At the vdW-DF3-opt1 level, a tetragonal YCu4Zn2(101) slab [I4/mmm] (11.6-Å-thick slab) (remark: doubtful: it includes the strain energy of another functional's geometry) shows a specific surface energy of 1.67 J m⁻². At the DFT-PBEsol level, rhombohedral Rb2KCu3AsP [R3m] shows a longitudinal sound speed in the polycrystalline material of 2.969 km/s, a transverse sound velocity vt of the polycrystalline aggregate of 1.433 km/s and a Debye temperature derived from elastic moduli of 163.7 K. At the v2-sregTM level, an orthorhombic CaMg2Ir(100) slab [Cmcm] (10.6-Å-thick slab) shows a workfunction of 3.45 eV. At the HSE12 level, monoclinic Mg4Ni3Cu [C2/m] shows a calculated bandgap of 0.00 eV. At the PET-OMat-S (machine-learned potential) level, a monoclinic Cs2Li3I5(010) slab [C2/m] (7.0-Å-thick slab) shows a specific surface energy of 0.10 J m⁻². At the DFT (r2SCAN) level, a Cu-on-Mg substitution in tetragonal Mg2Sc3Hf [P4/mmm] (1/8 substitution) shows an energy of substitution of 0.25 eV. At the RS-DDH level, neutral Ag on the W site (4-fold site) in monoclinic YAgW2O8 [C2/m] (24-atom simulation cell) shows a net spin magnetic moment per cell of 1 μB and a maximum atom-resolved spin moment of 0.278 μB. At the HSE03 level, an As-on-O substitution (6-fold site) in orthorhombic SrCu2O3 [Pmmn] (1/24 substitution) shows an electronic density of states near the Fermi level (within about 0.4 eV) of 0.241 states/eV per atom. At the rVV10 level, rhombohedral Zn2In2S5 [R3m] shows a V/N of 22.9 Å3/atom. In the lab, it shows a volume of 22.00 Å³/atom (diffraction). At the DFT (r2SCAN) level, a tetragonal Ti2MnFe(110) slab [P4/mmm] (4.1-Å-thick slab) (remark: doubtful) shows a specific surface energy of 2.06 J m⁻². At the SG4 level, a tetragonal ThCuAsO(100) slab [P4/nmm] (5.9-Å-thick slab) shows an electronic density of states near the Fermi level (within about 0.2 eV) of 0.326 states/eV per atom. According to BEEF-vdW, orthorhombic HfTiPd4 [Cmmm] has an electronic density of states near the Fermi level (within about 0.4 eV) of 0.640 states/eV per atom, a highest zone-center phonon frequency of the computed cell of 206.4 cm^-1 and an energy of mixing ΔE_mix (reference states: TiPd2 and HfPd2, both in space group I4/mmm) of 9.797 meV per atom.